First-principles data

DFT-LDA run on rock-salt potassium fluoride finished: volume = 17.1 Å³ per atom; vs measured: volume 19.11 Å³/atom (diffraction)
r²SCAN run on Ta2MoHg [Fm-3m] finished: volume = 17.8 Å³ per atom
GGA-PBE run on hcp zirconium finished: volume = 23.4 Å³ per atom; vs measured: volume 23.28 Å³/atom (diffraction)
GGA-PBEsol run on yttrium scandium indium nitride (YSc₃In₃N₇) [R3m] finished: volume = 12.2 Å³ per atom
PET-OMAD-S (machine-learned potential) run on Pd2PtCo3O6 [C2/m] finished: volume = 10.1 Å³ per atom
r²SCAN run on BaSrHfZrO₆ [F-43m] finished: volume = 14.4 Å³ per atom
PBE+D3(BJ) run on Li2Nb4O11 [C2/m], at 12 GPa finished: volume = 11.4 Å³ per atom
SevenNet-l3i5 (machine-learned potential) run on thortveitite-type manganous pyrophosphate, under 3 GPa pressure finished: volume = 11.6 Å³ per atom; vs measured: Mn2P2O7 (C2/m) at ambient pressure: volume 11.45 Å³/atom (diffraction)
GGA-PBE run on Pb₂TeS [R-3m] finished: volume = 31.0 Å³ per atom
EAM (force field) run on intermetallic Fe₃PtNi₄ [P4/mmm], -0.5% [001] uniaxial strain finished: volume = 11.3 Å³ per atom
SevenNet-0 (machine-learned potential) run on titanium tantalum carbide (TiTaC₂) [R-3m], under biaxial strain of +0.5% in the (0001) plane finished: volume = 10.8 Å³ per atom
PET-MAD-S 1.6 (machine-learned potential) run on gallium aluminum antimonide (GaAlSb₂) [P3m1] finished: volume = 29.2 Å³ per atom
PET-OMat-S (machine-learned potential) run on titanium tin oxide (Ti₂SnO₆) [C2], under biaxial strain of +1% in the (001) plane finished: volume = 20.4 Å³ per atom
rigid-ion Morse (force field) run on Cu₂MgSiO₄ [P-3m1] finished: volume = 11.0 Å³ per atom
GGA-PBE run on ZrN (zirconium mononitride) [P6₃/mmc], under biaxial strain of -1% in the (0001) plane finished: volume = 12.0 Å³ per atom; vs measured: unstrained ZrN (Fm-3m): volume 11.99 Å³/atom (diffraction)
GGA-PBE run on barium titanium tin oxide (Ba₂TiSnO₆) [Pmm2], -0.8% [001] uniaxial strain finished: volume = 13.9 Å³ per atom
r²SCAN run on titanium ruthenium oxide (TiRuO₃) [R3c] finished: volume = 10.3 Å³ per atom
GGA-PBEsol run on Na₂CrO₄ (disodium chromate) [Cmcm] finished: volume = 13.7 Å³ per atom; vs measured: volume 13.84 Å³/atom (diffraction)
GGA-PBEsol run on manganese nickel silver phosphide (Mn₃Ni₂AgP₃) [Amm2], under biaxial strain of -1.6% in the (001) plane finished: volume = 11.9 Å³ per atom
GGA-PBE run on tantalum titanium silicide (TaTiSi₂) [Pmmm] finished: volume = 15.3 Å³ per atom
PBE+U run on RbFeSiO₄ [Pna2₁] finished: volume = 17.0 Å³ per atom
GGA-PBEsol run on intermetallic FeCoNi [Imm2] finished: volume = 10.7 Å³ per atom
MACE-MPA-0 (machine-learned potential) run on InGaPAs [Pm] finished: volume = 25.2 Å³ per atom
PET-OMAD-S (machine-learned potential) run on Ba₃In₂O₅F₂ [I4/mmm] finished: volume = 16.6 Å³ per atom
GGA-PBEsol run on AlIn3N2As2 [Pm] finished: volume = 18.9 Å³ per atom
GGA-PBEsol run on C15 ZrZn2 [Fd-3m], -2% uniaxial strain along [001] finished: volume = 15.9 Å³ per atom; vs measured: unstrained ZrZn2 (Fd-3m): volume 16.86 Å³/atom (diffraction)
GGA-PBE run on cobalt platinum silicide (CoPt₃Si₈) [Pmmm] finished: volume = 15.4 Å³ per atom
GGA-PBEsol run on intermetallic MnFePd₃Ni₃ [Pmm2], +0.8% [001] uniaxial strain finished: volume = 12.6 Å³ per atom
r2SCAN+rVV10 run on SnSSe [C2/m] finished: volume = 24.7 Å³ per atom
r²SCAN run on In₄Ga₂As₃Sb₃ [C2], +2.4% [001] uniaxial strain finished: volume = 29.8 Å³ per atom
rev-vdW-DF2 run on SnMoS₃Se [P3m1] finished: volume = 21.0 Å³ per atom
GGA-PBEsol run on indium gallium nitride (InGa₅N₆) [Cm] finished: volume = 12.0 Å³ per atom